Simulation summary

With r²SCAN+U, we obtain for Ga4V2O9 (C2/m) a K0 of 180 GPa.
Calculations on a (100)-oriented surface of olivine Cd2GeO4 with r²SCAN+rVV10 yield a surface energy per unit area of 1.0 J/m^2.
Calculations on BaYF5 (#15) with G₀W₀@r²SCAN (with r²SCAN's spin-orbit coupling added) yield a calculated direct QP gap (G₀W₀+SOC) of 11.58 eV and a lowest direct bandgap relative to the fundamental bandgap (one-shot GW with spin-orbit interaction) of 0.00 eV.
Calculations on Ho3Ga5O12 (#230) with r²SCAN (remark: 4f levels left out) yield a calculated band gap of 4.2 eV.
With r²SCAN+rVV10, we obtain for Cd2MnTe3 (#119) a site magnetic moment (max.) of 4.35 μ_B, a magnetization of 0.00 T and a ferromagnetic stabilization energy relative to the lowest competing magnetic order of -53 meV per magnetic atom.
Calculations on GdYAl (#62) with r²SCAN (remark: the magnetic order is undecided) yield a net spin moment of 2.7 Bohr magnetons per atom.
With r²SCAN, we obtain for L21 Co2VSi a mass density of 7.33 g/cm^3, an energy above the convex hull of competing phases of -59 meV/atom, a cohesive energy Ec of 5.16 eV/atom and a DOS at the Fermi level of 0.67 per eV per atom.
With GGA-PBEsol, we obtain for Fe3Sn2 (R-3m) an atomic volume of 15 Å^3/atom.
With r²SCAN+DMFT at 600 K, we obtain for Ni2SiO4 (Fd-3m) a magnetic-ion contribution to the states at the poorer edge of the DMFT gap (0 if there is no gap or a wide band sets it) of 55 %.
With LAK, we obtain for chalcopyrite BeSiP2 a net spin moment of 0.0 Bohr magnetons per atom.
With r²SCAN, we obtain for Sr3P2 (#122) (no spin) a mass density of 3.54 g/cm^3 and a cohesive energy Ec of 3.69 eV/atom. Measurements on Sr3P2 (phase not stated) find a density of 2.68 g/cm³.
With r²SCAN, we obtain for Fe4Pt (I4/m) a site magnetic moment (max.) of 2.96 μ_B, a magnetization of 2.20 T, an absolute DOS spin polarization at EF of 55 % and a ferromagnetic stabilization energy relative to the lowest competing magnetic order of 129 meV per magnetic atom.
Calculations on a (0001)-oriented surface of AlAsO3 (#148) with r²SCAN yield a surface energy per unit area of 0.0 J/m^2.
With r²SCAN+DMFT at 600 K, paramagnetic, we obtain for K2NiF4-type Sr2CrO4 an instantaneous local moment (DFT+DMFT) of 2.311 μ_B, a long-lived local magnetic moment (DMFT) of 1.83 μ_B and a PM-state E_gap (DMFT) of 0.0 eV. As measured, Sr2CrO4 (I4/mmm) has a band gap of 0.3 eV (film, in-plane optical conductivity).
With r²SCAN+rVV10, we obtain for Mn2AlCr3Se8 (#166) a K0 of 77 GPa.
With r²SCAN, we obtain for the (10-11) surface of TiMnSn4 (P6222) a surface energy per unit area of 0.8 J/m^2.